Mg3MnO4 [I4/mmm]; r2SCAN+U; formation energy: -2.75 eV/atom
Tl2MoCl6 [I4/mmm]; DFT (r2SCAN); formation energy: -1.23 eV/atom
MgHgSn₂P₄ [I4̄]; r2SCAN+rVV10; formation energy: -0.20 eV/atom
ZrTiN [Pmmn]; DFT (r2SCAN); formation energy: -1.35 eV/atom
Cr₄Al [I4/m]; DFT (r2SCAN); formation energy: -0.11 eV/atom
LiSrAsO₄ [Pna2₁]; DFT (r2SCAN); formation energy: -2.30 eV/atom
YAlCO [R-3m]; DFT (r2SCAN); formation energy: -1.85 eV/atom
NiPdSi [P4/nmm]; DFT (r2SCAN); formation energy: -0.65 eV/atom
Ga4GeSb2Se [I-42m]; r2SCAN+rVV10; formation energy: -0.25 eV/atom
YZrF₇ [P2₁]; DFT (r2SCAN); formation energy: -4.22 eV/atom
AgCrO4 [P-1]; hybrid DFT (HSE06); formation energy: -0.88 eV/atom
NdFeAl₄ [Pmma], non-spin-polarized; DFT (r2SCAN); formation energy: -0.38 eV/atom
CuSeO₃ [P1̄]; DFT (r2SCAN); formation energy: -0.79 eV/atom; vs experimental value: CuSeO3 (orthorhombic, Pbca): formation enthalpy -431.5 kJ/mol, or -0.8944 eV/atom (298 K)
NdScO3 [Pnma]; r2SCAN+U; formation energy: -3.88 eV/atom
Bi₂SnSe₄ [R3̄m]; r2SCANh; formation energy: -0.41 eV/atom
MgHg₂Se₃ [Imm2]; r2SCAN+U; formation energy: -0.65 eV/atom
RhPdAs [P4/nmm]; DFT (r2SCAN); formation energy: -0.50 eV/atom
YFeAl [Imma]; DFT (r2SCAN); formation energy: -0.27 eV/atom
PtSe [P4₂/mmc]; DFT (r2SCAN); formation energy: -0.38 eV/atom
Rb₃HTe [Pm3̄m]; r2SCAN+rVV10; formation energy: -0.86 eV/atom
BaLa₂Y₂O₇ [P4₂/mnm]; hybrid DFT (HSE06); formation energy: -3.43 eV/atom
Ba3CrSe5 [P63/mcm]; DFT (r2SCAN); formation energy: -1.78 eV/atom
laitakarite (Bi4Se3) [R-3m]; r2SCAN+rVV10; formation energy: -0.31 eV/atom
Heusler Ni₂TiIn; DFT (r2SCAN); formation energy: -0.37 eV/atom; vs experimental value: formation enthalpy -114 kJ/mol, or -0.295 eV per atom (by high-temperature direct reaction calorimetry)
Zr3Co8In [P3m1]; DFT (r2SCAN); formation energy: -0.19 eV/atom
kusachiite (Bi₂CuO₄); r2SCAN+U+rVV10; formation energy: -1.25 eV/atom
Sr₂AsF [Pmmn]; DFT (r2SCAN); formation energy: -2.40 eV/atom
ordered V₅Ge₁.₅Si₁.₅ [Fmm2]; DFT (r2SCAN); formation energy: -0.50 eV/atom
TlCr3S5 [C2/m]; DFT (r2SCAN); formation energy: -0.99 eV/atom
MgAl [P4/mmm]; DFT (r2SCAN); formation energy: 0.01 eV/atom
PrMnRhSi₂ [I4̄m2]; DFT (r2SCAN); formation energy: -0.89 eV/atom
NbVNi [Amm2]; DFT (r2SCAN); formation energy: -0.18 eV/atom